Calculations on orthorhombic Mg11Mn2O13 [Immm] with PBEsol+DMFT at 600 K yield a share of the density of states projected onto magnetic ions at the poorer edge of that gap of 0.00 %.
Calculations on the (112) surface of SrAg9Al2 [I41/amd] with DFT-r2SCAN yield a work function φ of 3.81 eV.
With r²SCAN+rVV10, we obtain for orthorhombic RbLi2Sb [Pmmn] an E_form of -0.69 eV per atom.
Calculations on Hf3TlC2 [P63/mmc] with DFT-r2SCAN yield an average volume per atom of 16.0 Å3/atom.
With r²SCAN+rVV10, we obtain for MgCdSn2As4 [I-4] a computed bandgap energy of 0.55 eV.
Calculations on KBi2CuS4 [Cmc21] with derived from r²SCAN and from the RPA on formation and cohesion (on r²SCAN's orbitals) yield a RPA formation energy minus that of the density functional of 0.006 eV per atom.
Calculations on trigonal V2Mn4Al3 (11-21) [P-3m1] with DFT-r2SCAN yield a γ_surf of 2.00 J/m^2.
With DFT-r2SCAN, we obtain for hexagonal NbCu2 (10-11) [P6/mmm] a work function φ of 4.38 eV.
With DFT-r2SCAN, we obtain for rhombohedral Cu2Hg3P10 [R3m] a computed bandgap energy of 0.93 eV.
With r²SCAN+U, we obtain for monoclinic Ca5Cu6O12 [P2/c] a computed direct gap Eg^dir of 0.22 eV.
Calculations on diopside (CaMgSi2O6) with diffusion Monte Carlo on cohesion (with LDA's fixed nodes) yield an E_coh (DMC) of 6.15 eV per atom.
Calculations on cubic ZrO2 with DFT-HSE06 yield a computed direct gap Eg^dir of 5.38 eV. Experimentally, ZrO2 (monoclinic, P21/c) has a smallest direct gap of 5.3 eV (electron energy loss spectroscopy).
Calculations on tetragonal ordered CoGa0.5Al0.5 (102) [P4/mmm] with DFT-r2SCAN yield a work function φ of 4.64 eV.
Calculations on tetragonal CaSnSe2 [P4/mmm] with r²SCAN+rVV10 yield a shear modulus G of 31 GPa and a Young's modulus of 79 GPa.
With DFT-r2SCAN, we obtain for the (110) surface of Fe2CoAl [F-43m] a work function φ of 4.72 eV.
Calculations on YBiO3 [R3c] with r²SCAN+rVV10 yield a computed bandgap energy of 3.51 eV. When YBiO3 (defective fluorite-type cubic, Fm-3m) is measured, the smallest direct gap is 3.6 eV (film, spectroscopic ellipsometry and optical transmission).
Calculations on monoclinic Bi5In2O12 (20-1) [C2/m] with r²SCAN+rVV10 yield a γ_surf of 0.66 J/m^2.
With DFT-r2SCAN, we obtain for Rb2W2O7 [P21/c] an average volume per atom of 15.5 Å3/atom.
With r²SCAN linear response, we obtain for cubic FeRh10B3 [Fm-3m] (transition: Curie) a spin-wave bandwidth (linear response) of 24 meV.
With DFT-HSE06, we obtain for triclinic C6H3N2SBr [P-1] a computed direct gap Eg^dir of 3.31 eV.
Calculations on orthorhombic Ca2Ge with G0W0 from r²SCAN, before the exciton yield a computed QP gap Eg (G₀W₀, no e–h interaction) of 0.95 eV.
Calculations on rhombohedral MnSiF6 [R-3] with r²SCAN+U yield an average volume per atom of 11.9 Å3/atom.
Calculations on tetragonal Li4RuH5 (001) [I4/m] with DFT-r2SCAN yield a γ_surf of 0.65 J/m^2.
Calculations on triclinic BaSrYWO6 [P-1] with DFT-r2SCAN yield a magnetization M of 0.10 μ_B/atom.
Calculations on tetragonal KNaLaNbO5 [P4/nmm] with DFT-HSE06 yield a computed bandgap energy of 5.07 eV.
Calculations on orthorhombic Sr2Ga2O5 [Ima2] with DFT-r2SCAN yield an average volume per atom of 13.2 Å3/atom.
Calculations on monoclinic ordered CuBTe0.5Se1.5 [C2] with DFT-HSE06 yield a computed bandgap energy of 2.06 eV.
With r²SCAN+U+rVV10, we obtain for orthorhombic Ti2SnO6 [Pbcn] a compression modulus of 225 GPa.
Calculations on tetragonal Ni5InAs [P4/mmm] with DFT-r2SCAN yield a shear modulus G of 71 GPa and a Young's modulus of 187 GPa.
Calculations on rhombohedral Ag2HfTeO6 [R3] with DFT-HSE06 yield a computed bandgap energy of 2.35 eV.
Calculations on monoclinic V8MoCr2 [C2/m] with DFT-r2SCAN yield a density of 7.01 g/cm3, a decomposition energy (negative if stable) of 30 meV per atom, an energy of cohesion of 4.56 eV per atom and an electronic density of states at the Fermi level N(EF) of 1.08 per eV per atom.
With DFT-r2SCAN, we obtain for orthorhombic Pb2ScSbO6 (211) [Imm2] a γ_surf of 1.10 J/m^2.